First-principles data

VTaO₅ (No. 11) by PBEsol -> mean atomic volume 12.8 Å³/atom; vs measured: VTaO5 (Pnma): volume = 16.19 Å³/atom (diffraction)
SiPBr (No. 46) by PBE+D3(BJ) -> mean atomic volume 26.2 Å³/atom